DFT results

r²SCAN predicts that Fe3N4Os (No. 121) has a formation enthalpy of 0.09 eV atom⁻¹.
r²SCAN predicts that GaNi6Ti (No. 123) has a formation enthalpy of -0.38 eV atom⁻¹.
r²SCAN predicts that As3Bi2La3Ta (No. 193) has a formation enthalpy of -1.16 eV atom⁻¹.
r²SCAN+U predicts that NiU3O10 (P-1) has a formation enthalpy of -2.90 eV atom⁻¹.
PBE predicts that Mn2SiTa (No. 225) has a formation enthalpy of -0.38 eV atom⁻¹.
r²SCAN+rVV10 predicts that Br6HfIn2 (No. 225) has a formation enthalpy of -1.23 eV atom⁻¹.
r²SCAN predicts that CuGaGd (No. 62) has a formation enthalpy of -0.52 eV atom⁻¹.
PBE gives B6EuNi12 (No. 166) a formation enthalpy of -0.37 eV atom⁻¹.
r²SCAN+U gives CrMoO4 (No. 7) a formation enthalpy of -2.12 eV atom⁻¹.
r²SCAN gives B4BaPt6 (No. 191) a formation enthalpy of -0.44 eV atom⁻¹.
As measured, GdNi (Cmcm) has a formation enthalpy of -60 kJ/mol (by direct synthesis calorimetry). PBE gives GdNi (No. 221) a formation enthalpy of -0.34 eV atom⁻¹.
r²SCAN predicts that Co3MnP2 (No. 31) has a formation enthalpy of -0.52 eV atom⁻¹.
r²SCAN gives AlCoSi (No. 139) a formation enthalpy of -0.34 eV atom⁻¹.
r²SCAN gives Cr3Cs2O12Th (No. 146) a formation enthalpy of -2.34 eV atom⁻¹.
r²SCAN+rVV10 predicts that Hf3S4Te6Zr3 (No. 166) (spin polarisation off) has a formation enthalpy of -1.30 eV atom⁻¹.
r²SCAN+rVV10 gives CuNbSe6Zr2 (No. 148) a formation enthalpy of -1.17 eV atom⁻¹.
r²SCAN+rVV10 predicts that ThS2I2 (C2/m) has a formation enthalpy of -1.40 eV atom⁻¹.
When Rb2O (Fm-3m) is measured, the formation enthalpy is -339 kJ/mol (298 K). r²SCAN+rVV10 gives rubidium monoxide (Rb2O) (No. 166) a formation enthalpy of -1.07 eV atom⁻¹.
As measured, SnO (P4/nmm) has a formation enthalpy of -69.8 kcal/mol (298 K). PBE gives SnO (R-3) a formation enthalpy of -1.22 eV atom⁻¹.
r²SCAN gives CsKMnSe4 (No. 9) a formation enthalpy of -0.93 eV atom⁻¹.
r²SCAN+rVV10 predicts that As3CaCu2Pd3 (No. 63) (spin polarisation off) has a formation enthalpy of -0.46 eV atom⁻¹.
r²SCAN predicts that NdMg2Pt3Ga3 (Amm2) has a formation enthalpy of -0.85 eV atom⁻¹.
r²SCAN predicts that Au7Ga7Gd4Pt2 (No. 115) has a formation enthalpy of -0.73 eV atom⁻¹.
PBE predicts that CeN2Sr (No. 166) has a formation enthalpy of -1.17 eV atom⁻¹.
r²SCAN gives Co3Mn (No. 225) a formation enthalpy of -0.10 eV atom⁻¹.
r²SCAN gives osmium (Os) (No. 194) a formation enthalpy of 0.00 eV atom⁻¹.
PBE predicts that NaLiBaZnAs2 (C2/m) (no spin) has a formation enthalpy of -0.69 eV atom⁻¹.
optB86b-vdW predicts that PdBrCl (P-1) has a formation enthalpy of -0.43 eV atom⁻¹.
PBE gives Cl6Cs2KY (No. 225) a formation enthalpy of -2.21 eV atom⁻¹.
r²SCAN gives KSnAs (P63mc) a formation enthalpy of -0.50 eV atom⁻¹.
r²SCAN predicts that MoNb2O8 (No. 8) (spin polarisation off) has a formation enthalpy of -2.57 eV atom⁻¹.
r²SCAN+rVV10 predicts that BaCr2O8Tl2 (No. 166) has a formation enthalpy of -2.06 eV atom⁻¹.